First-principles data

When TaSeS in R3m, No. 160 (4 + 4 superlattice) is calculated with PBE+D3(BJ), the volumetric mass density is 8.197 g/cm³, the mean nearest-neighbor separation is 2.519 angstrom, the unit cell dimension a is 3.375 angstrom, the lattice parameter c is 71.94 angstrom, the mean S–neighbor distance (3 nearest neighbors) is 2.472 angstrom and the mean Se–neighbor distance (3 nearest neighbors) is 2.588 angstrom.

We ran DFT-PBEsol on Ge2SnSiO8 in P1, No. 1 (2 + 2 superlattice) and found that its volumetric mass density is 3.712 g/cm³, its mean nearest-neighbor separation is 1.730 angstrom, its unit cell dimension a is 5.005 angstrom, its b is 7.345 angstrom, its lattice parameter c is 10.22 angstrom and its mean Si–neighbor distance (4 nearest neighbors) is 1.631 angstrom.

When MgPb2ZnTe4 in Cm, No. 8 is calculated with DFT-PBE, the volumetric mass density is 6.042 g/cm³, the mean nearest-neighbor separation is 2.825 angstrom, the unit cell dimension a is 17.48 angstrom, the b is 4.535 angstrom, the lattice parameter c is 7.876 angstrom and the cell angle beta (conventional cell) is 116.7 degrees.

When PdIrCo2Si4 in Pm (1 + 1 superlattice) is calculated with DFT-PBE, the volumetric mass density is 8.319 g/cm³, the mean nearest-neighbor separation is 2.312 angstrom, the unit cell dimension a is 5.381 angstrom, the b is 3.219 angstrom, the lattice parameter c is 6.094 angstrom and the cell angle beta (conventional cell) is 90.23 degrees.

When LiTaO3 in R-3c is calculated with DFT-PBEsol, the volumetric mass density is 7.389 g/cm³, the mean nearest-neighbor separation is 1.968 angstrom, the unit cell dimension a is 5.184 angstrom, the lattice parameter c is 13.67 angstrom and the mean Li–neighbor distance (3 nearest neighbors) is 1.965 angstrom. As measured, it has a = 5.22, c = 13.763 Å (trigonal). As measured, LiTaO3 (trigonal, R3c) has a density of 7.45 g/cm³ (single crystal, 298 K).

We ran DFT-PBEsol on KLiTaNbO6 in R3, No. 146 (2 + 2 superlattice) and found that its volumetric mass density is 5.594 g/cm³, its mean nearest-neighbor separation is 1.996 angstrom, its unit cell dimension a is 5.543 angstrom, its lattice parameter c is 27.84 angstrom, its mean Nb–neighbor distance (3 nearest neighbors) is 1.899 angstrom and its mean Ta–neighbor distance (3 nearest neighbors) is 1.904 angstrom.

When Cd3ZnTeSSe2 in Pm, No. 6 (2 + 2 superlattice) is calculated with DFT-PBEsol, the volumetric mass density is 5.549 g/cm³, the unit cell dimension a is 6.931 angstrom, the b is 4.229 angstrom, the lattice parameter c is 14.71 angstrom, the cell angle beta (conventional cell) is 90.15 degrees and the mean S–neighbor distance (4 nearest neighbors) is 2.492 angstrom.

When Pd2GeSi in Pmn21 is calculated with DFT-PBE, the volumetric mass density is 8.233 g/cm³, the mean nearest-neighbor separation is 2.499 angstrom, the unit cell dimension a is 3.449 angstrom, the b is 5.830 angstrom, the lattice parameter c is 6.290 angstrom and the mean Pd–neighbor distance (10 nearest neighbors) is 2.734 angstrom.

When Mn2AsP in Pmc21, No. 26 (1 + 1 superlattice) is calculated with DFT-PBEsol, the volumetric mass density is 7.123 g/cm³, the mean nearest-neighbor separation is 2.280 angstrom, the unit cell dimension a is 3.238 angstrom, the b is 5.896 angstrom, the lattice parameter c is 5.269 angstrom and the mean P–neighbor distance (8 nearest neighbors) is 2.458 angstrom.

We ran DFT-PBEsol on PdNiTe2Se2 in P2/m, No. 10 (1 + 1 superlattice) and found that its volumetric mass density is 7.669 g/cm³, its mean nearest-neighbor separation is 2.468 angstrom, its unit cell dimension a is 4.979 angstrom, its b is 3.790 angstrom, its lattice parameter c is 6.642 angstrom and its cell angle beta (conventional cell) is 92.66 degrees.

We ran DFT-PBEsol on Co6NiPd in Pmn21, No. 31 (2 + 2 superlattice) and found that its volumetric mass density is 9.807 g/cm³, its mean nearest-neighbor separation is 2.442 angstrom, its unit cell dimension a is 2.519 angstrom, its b is 16.12 angstrom, its lattice parameter c is 4.326 angstrom and its mean Pd–neighbor distance (12 nearest neighbors) is 2.526 angstrom.

When SnGeS2Se2 in P3m1, No. 156 (1 + 1 superlattice) is calculated with PBE+D3(BJ), the volumetric mass density is 5.109 g/cm³, the mean nearest-neighbor separation is 2.567 angstrom, the unit cell dimension a is 3.636 angstrom, the lattice parameter c is 11.73 angstrom, the mean Sn–neighbor distance (6 nearest neighbors) is 2.626 angstrom and the mean Ge–neighbor distance (6 nearest neighbors) is 2.535 angstrom.

We ran DFT-PBE on Mg2Pt2TlHgSi2 in P3m1, No. 156 (1 + 1 superlattice) and found that its volumetric mass density is 8.967 g/cm³, its mean nearest-neighbor separation is 2.668 angstrom, its unit cell dimension a is 4.199 angstrom, its lattice parameter c is 10.91 angstrom, its mean Hg–neighbor distance (11 nearest neighbors) is 2.957 angstrom and its mean Tl–neighbor distance (11 nearest neighbors) is 3.434 angstrom.

When WSiGe in Cmmm, No. 65 (1 + 1 superlattice) is calculated with DFT (LDA), the volumetric mass density is 11.35 g/cm³, the mean nearest-neighbor separation is 2.611 angstrom, the unit cell dimension a is 4.579 angstrom, the b is 7.950 angstrom, the lattice parameter c is 4.574 angstrom and the mean Si–neighbor distance (10 nearest neighbors) is 2.646 angstrom.

When anatase TiO2 in I41/amd is calculated with DFT-PBEsol, the volumetric mass density is 3.896 g/cm³, the mean nearest-neighbor separation is 1.930 angstrom, the unit cell dimension a is 3.773 angstrom, the lattice parameter c is 9.564 angstrom and the mean Ti–neighbor distance (6 nearest neighbors) is 1.948 angstrom. When it is measured, the density is 3.893 g/cm³ (anatase, 298 K, X-ray diffraction) and a = 3.785, c = 9.514 Å (anatase).

We ran DFT-PBE on Mg2Zn2S3Te in Pmm2, No. 25 and found that its volumetric mass density is 3.500 g/cm³, its mean nearest-neighbor separation is 2.449 angstrom, its unit cell dimension a is 4.063 angstrom, its b is 4.106 angstrom, its lattice parameter c is 11.46 angstrom and its mean Mg–neighbor distance (4 nearest neighbors) is 2.539 angstrom.

When cubic CsPbCl3 is calculated with DFT-PBEsol, the volumetric mass density is 4.192 g/cm³, the mean nearest-neighbor separation is 3.039 angstrom, the unit cell dimension a is 5.613 angstrom and the mean Pb–neighbor distance (6 nearest neighbors) is 2.807 angstrom. As measured, it has a density of 4.168 g/cm³ (cubic perovskite, 323 K, X-ray) and a = 5.605 Å (cubic).

We ran DFT-PBE on Pd4BiAs2PBr4 in P1 (2 + 2 superlattice) and found that its volumetric mass density is 6.437 g/cm³, its mean nearest-neighbor separation is 2.444 angstrom, its unit cell dimension a is 6.027 angstrom, its b is 6.964 angstrom, its lattice parameter c is 13.95 angstrom and its mean P–neighbor distance (4 nearest neighbors) is 2.360 angstrom.

When Co3Ag in P63/mmc, No. 194 is calculated with DFT-PBE, the volumetric mass density is 9.328 g/cm³, the mean nearest-neighbor separation is 2.503 angstrom, the unit cell dimension a is 5.281 angstrom, the lattice parameter c is 4.197 angstrom and the mean Ag–neighbor distance (12 nearest neighbors) is 2.650 angstrom.

We ran DFT-PBEsol on HfVO4 in I-4m2, No. 119 and found that its volumetric mass density is 6.658 g/cm³, its mean nearest-neighbor separation is 1.947 angstrom, its unit cell dimension a is 3.840 angstrom, its lattice parameter c is 9.924 angstrom and its mean Hf–neighbor distance (6 nearest neighbors) is 2.051 angstrom.

We ran DFT-PBEsol on In2IBr in C2/m, No. 12 (2 + 2 superlattice) and found that its volumetric mass density is 5.570 g/cm³, its mean nearest-neighbor separation is 3.105 angstrom, its unit cell dimension a is 12.31 angstrom, its b is 4.608 angstrom, its lattice parameter c is 9.178 angstrom and its cell angle beta (conventional cell) is 90.06 degrees.

We ran DFT-PBE on In3AlAs2P2 in Amm2, No. 38 (1 + 1 superlattice) and found that its volumetric mass density is 4.591 g/cm³, its mean nearest-neighbor separation is 2.525 angstrom, its unit cell dimension a is 4.217 angstrom, its b is 8.403 angstrom, its lattice parameter c is 11.91 angstrom and its mean P–neighbor distance (4 nearest neighbors) is 2.549 angstrom.

We ran DFT-PBE on InGaO3 in R3c and found that its volumetric mass density is 6.705 g/cm³, its mean nearest-neighbor separation is 2.001 angstrom, its unit cell dimension a is 5.330 angstrom, its lattice parameter c is 14.04 angstrom and its mean Ga–neighbor distance (6 nearest neighbors) is 2.057 angstrom.

When Re2Mo2S2Se5Te in P3m1, No. 156 (2 + 2 superlattice) is calculated with PBE+D3(BJ), the volumetric mass density is 8.250 g/cm³, the mean nearest-neighbor separation is 2.495 angstrom, the unit cell dimension a is 3.266 angstrom, the lattice parameter c is 25.08 angstrom, the mean Mo–neighbor distance (6 nearest neighbors) is 2.540 angstrom and the mean Re–neighbor distance (6 nearest neighbors) is 2.494 angstrom.

When AlGaN2 in P-6m2, No. 187 (1 + 1 superlattice) is calculated with DFT-PBE, the volumetric mass density is 4.798 g/cm³, the mean nearest-neighbor separation is 1.917 angstrom, the unit cell dimension a is 3.321 angstrom, the lattice parameter c is 4.520 angstrom, the mean Al–neighbor distance (5 nearest neighbors) is 2.054 angstrom and the mean Ga–neighbor distance (5 nearest neighbors) is 2.054 angstrom.

We ran PBE+D3(BJ) on Ge4S4Se3Te in P3m1, No. 156 and found that its volumetric mass density is 5.125 g/cm³, its mean nearest-neighbor separation is 2.513 angstrom, its unit cell dimension a is 3.504 angstrom, its lattice parameter c is 23.87 angstrom and its mean Ge–neighbor distance (6 nearest neighbors) is 2.538 angstrom.

When CsK3Cd2Hg2Sb4 in P2/m (2 + 2 superlattice) is calculated with DFT-PBE, the volumetric mass density is 4.981 g/cm³, the mean nearest-neighbor separation is 3.170 angstrom, the unit cell dimension a is 8.490 angstrom, the b is 4.904 angstrom, the lattice parameter c is 21.83 angstrom and the cell angle beta (conventional cell) is 90.36 degrees.

When Zn2TeS in P-4m2, No. 115 is calculated with DFT-PBE, the volumetric mass density is 4.897 g/cm³, the mean nearest-neighbor separation is 2.473 angstrom, the unit cell dimension a is 4.121 angstrom, the lattice parameter c is 5.799 angstrom and the mean Te–neighbor distance (4 nearest neighbors) is 2.625 angstrom.

We ran DFT-PBEsol on La2PbSn5 in Pmmm, No. 47 and found that its volumetric mass density is 8.313 g/cm³, its mean nearest-neighbor separation is 3.342 angstrom, its unit cell dimension a is 4.755 angstrom, its b is 4.760 angstrom, its lattice parameter c is 9.520 angstrom and its mean La–neighbor distance (12 nearest neighbors) is 3.365 angstrom.

We ran DFT-r2SCAN on SrPd2Ge2 in I4/mmm, No. 139 and found that its volumetric mass density is 7.430 g/cm³, its mean nearest-neighbor separation is 2.696 angstrom, its unit cell dimension a is 4.399 angstrom, its lattice parameter c is 10.30 angstrom and its mean Sr–neighbor distance (16 nearest neighbors) is 3.386 angstrom. In the lab, it shows a = 4.42, c = 10.104 Å (powder XRD).

We ran DFT-PBE on HgZnSeS in R3m, No. 160 (4 + 4 superlattice) and found that its volumetric mass density is 6.210 g/cm³, its mean nearest-neighbor separation is 2.474 angstrom, its unit cell dimension a is 4.131 angstrom, its lattice parameter c is 81.87 angstrom, its mean Se–neighbor distance (4 nearest neighbors) is 2.582 angstrom and its mean S–neighbor distance (4 nearest neighbors) is 2.507 angstrom.

We ran PBE+D3(BJ) on ZnSnO2 in P4/nmm, No. 129 (4 + 4 superlattice) and found that its volumetric mass density is 5.988 g/cm³, its mean nearest-neighbor separation is 2.107 angstrom, its unit cell dimension a is 3.895 angstrom, its lattice parameter c is 15.80 angstrom, its mean Sn–neighbor distance (4 nearest neighbors) is 2.254 angstrom and its mean Zn–neighbor distance (4 nearest neighbors) is 2.017 angstrom.